{"formula": "tetragonal barium tungstate", "case": "-2% biaxial strain in the (001) plane", "xc": "GGA-PBEsol", "remark": "without LO-TO splitting", "highest phonon wavenumber at q = 0 (without LO–TO splitting) [cm⁻¹]": 927, "experiment": "unstrained BaWO4 (scheelite, tetragonal, I41/a): highest zone-centre phonon 924 cm⁻¹ (powder, Raman)"}
{"formula": "CsRbLiRhBr₆", "sg": "P3m1", "case": "-1.5% biaxial strain in the (11-20) plane", "xc": "GGA-PBEsol", "remark": "without LO-TO splitting", "highest phonon wavenumber at q = 0 (without LO–TO splitting) [cm⁻¹]": 300}
{"formula": "BaPbF6", "sg": "R-3m", "xc": "GGA-PBEsol", "remark": "without LO-TO splitting", "highest phonon wavenumber at q = 0 (without LO–TO splitting) [cm⁻¹]": 512}
{"formula": "PdAuCuIn", "sg": "Pmmm", "xc": "PET-OMat-S (machine-learned potential)", "remark": "without LO-TO splitting", "highest phonon wavenumber at q = 0 (without LO–TO splitting) [cm⁻¹]": 178}
{"formula": "cubic BaFeO3", "sg": "Pm-3m", "case": "+2.4% biaxial strain in the (111) plane", "xc": "PET-OMat-S (machine-learned potential)", "remark": "without LO-TO splitting", "highest phonon wavenumber at q = 0 (without LO–TO splitting) [cm⁻¹]": 406}
{"formula": "Bi2Te3-type In2Te3", "sg": "R-3m", "case": "+1.2% uniaxial strain along [0001]", "xc": "HSE06+D3(BJ)", "remark": "without LO-TO splitting", "highest phonon wavenumber at q = 0 (without LO–TO splitting) [cm⁻¹]": 161}
{"formula": "CdHg₃ZnS₅", "sg": "R3m", "case": "at 0.5 GPa", "xc": "GGA-PBEsol", "remark": "without LO-TO splitting", "highest phonon wavenumber at q = 0 (without LO–TO splitting) [cm⁻¹]": 321}
{"formula": "aluminum tetraoxycarbide", "sg": "Cmc2₁", "case": "+1% biaxial strain in the (001) plane", "xc": "GGA-PBEsol", "remark": "without LO-TO splitting", "highest phonon wavenumber at q = 0 (without LO–TO splitting) [cm⁻¹]": 879}
{"formula": "2H-NbS2", "sg": "P63/mmc", "case": "+2.4% biaxial strain in the (0001) plane, other dimensions held", "xc": "r²SCAN+D3(BJ)", "remark": "without LO-TO splitting", "highest phonon wavenumber at q = 0 (without LO–TO splitting) [cm⁻¹]": 383, "experiment": "unstrained NbS2 (3-layer polytype, R3m): highest zone-centre phonon 450 cm⁻¹ (Raman spectroscopy)"}
{"formula": "fluorite-type magnesium hydride", "xc": "GGA-PBEsol", "remark": "without LO-TO splitting", "highest phonon wavenumber at q = 0 (without LO–TO splitting) [cm⁻¹]": 1128}
{"formula": "MnTiF6", "sg": "Fm-3m", "xc": "HSE", "remark": "without LO-TO splitting", "highest phonon wavenumber at q = 0 (without LO–TO splitting) [cm⁻¹]": 663}
{"formula": "SiF4", "sg": "I-43m", "case": "at 6 GPa", "xc": "DFT-LDA", "remark": "without LO-TO splitting", "highest phonon wavenumber at q = 0 (without LO–TO splitting) [cm⁻¹]": 980}
{"formula": "In3Ga5P8", "sg": "P3m1", "xc": "r²SCAN", "remark": "without LO-TO splitting", "highest phonon wavenumber at q = 0 (without LO–TO splitting) [cm⁻¹]": 385}
{"formula": "Ta₃NbCr₂", "sg": "P4/mmm", "case": "on the lattice of Ta3NbMo2", "xc": "SevenNet-0 (machine-learned potential)", "remark": "without LO-TO splitting", "highest phonon wavenumber at q = 0 (without LO–TO splitting) [cm⁻¹]": 153}
{"formula": "Sr2LaFeO6", "sg": "Fm-3m", "case": "on the lattice of Ba2LaFeO6", "xc": "HSE", "remark": "without LO-TO splitting", "highest phonon wavenumber at q = 0 (without LO–TO splitting) [cm⁻¹]": 701}
{"formula": "BaMg4Ga2Al", "sg": "P4/mmm", "xc": "PET-OMAD-S (machine-learned potential)", "remark": "without LO-TO splitting", "highest phonon wavenumber at q = 0 (without LO–TO splitting) [cm⁻¹]": 279}
{"formula": "lead(II) oxide", "sg": "P6₃mc", "xc": "r²SCAN+rVV10", "remark": "without LO-TO splitting", "highest phonon wavenumber at q = 0 (without LO–TO splitting) [cm⁻¹]": 505}
{"formula": "Nb₂VZn", "sg": "P4/mmm", "xc": "GGA-PBEsol", "remark": "without LO-TO splitting", "highest phonon wavenumber at q = 0 (without LO–TO splitting) [cm⁻¹]": 268}
{"formula": "CdGeAsSb", "sg": "Cc", "case": "+2% biaxial strain in the (100) plane, other dimensions held", "xc": "r²SCAN", "remark": "without LO-TO splitting", "highest phonon wavenumber at q = 0 (without LO–TO splitting) [cm⁻¹]": 233}
{"formula": "yttrium(III) selenide", "sg": "Fddd", "case": "on the lattice of Y2S3", "xc": "GGA-PBEsol", "remark": "without LO-TO splitting", "highest phonon wavenumber at q = 0 (without LO–TO splitting) [cm⁻¹]": 252}
{"formula": "Ir₆Zn₃Al₂Ga", "sg": "Immm", "xc": "GGA-PBEsol", "remark": "without LO-TO splitting", "highest phonon wavenumber at q = 0 (without LO–TO splitting) [cm⁻¹]": 330}
{"formula": "LiSc₂NbO₆", "sg": "R3", "xc": "r²SCAN", "remark": "without LO-TO splitting", "highest phonon wavenumber at q = 0 (without LO–TO splitting) [cm⁻¹]": 733}
{"formula": "Ti₃Ir₂Pt", "sg": "P4/mmm", "case": "+2.4% biaxial strain in the (001) plane", "xc": "PET-OMAD-S (machine-learned potential)", "remark": "without LO-TO splitting", "highest phonon wavenumber at q = 0 (without LO–TO splitting) [cm⁻¹]": 288}
{"formula": "Sc₂S", "sg": "P3̄m1", "case": "+2.4% uniaxial strain along [1-100]", "xc": "PET-MAD-S 1.6 (machine-learned potential)", "remark": "without LO-TO splitting", "highest phonon wavenumber at q = 0 (without LO–TO splitting) [cm⁻¹]": 323}
{"formula": "Ga₂Sb", "sg": "P6₃/mmc", "case": "+2.4% uniaxial strain along [0001], other dimensions held", "xc": "HSE", "remark": "without LO-TO splitting", "highest phonon wavenumber at q = 0 (without LO–TO splitting) [cm⁻¹]": 131}
{"formula": "Sc₂AlN₃", "sg": "I4/mmm", "case": "+2.25% uniaxial strain along [001]", "xc": "PET-MAD-S 1.6 (machine-learned potential)", "remark": "without LO-TO splitting", "highest phonon wavenumber at q = 0 (without LO–TO splitting) [cm⁻¹]": 696}
{"formula": "AuCuGa₂Te₄", "sg": "I4̄2m", "xc": "optB88-vdW", "remark": "doubtful: the pseudopotential, basis or grid may have caused an error; without LO-TO splitting", "highest phonon wavenumber at q = 0 (without LO–TO splitting) [cm⁻¹]": 225}
{"formula": "Hf₂InN", "sg": "P6₃/mmc", "xc": "PET-OMat-S (machine-learned potential)", "remark": "without LO-TO splitting", "highest phonon wavenumber at q = 0 (without LO–TO splitting) [cm⁻¹]": 516}
{"formula": "γ-silicon nitride", "case": "+5.4% shear strain between [001] and [110]", "xc": "GGA-PBEsol", "remark": "without LO-TO splitting", "highest phonon wavenumber at q = 0 (without LO–TO splitting) [cm⁻¹]": 964, "experiment": "unstrained Si3N4 (P63/m): highest zone-centre phonon 1047 cm⁻¹ (Raman)"}
{"formula": "CaYC₄", "sg": "Cmmm", "case": "+3% uniaxial strain along [001]", "xc": "r²SCAN", "remark": "without LO-TO splitting", "highest phonon wavenumber at q = 0 (without LO–TO splitting) [cm⁻¹]": 1824}
{"formula": "LaCuAs", "sg": "P6₃/mmc", "xc": "HISS", "remark": "without LO-TO splitting", "highest phonon wavenumber at q = 0 (without LO–TO splitting) [cm⁻¹]": 236}
{"formula": "TiGe", "sg": "P-6m2", "case": "on the lattice of SnGe", "xc": "r²SCAN", "remark": "without LO-TO splitting", "highest phonon wavenumber at q = 0 (without LO–TO splitting) [cm⁻¹]": 309}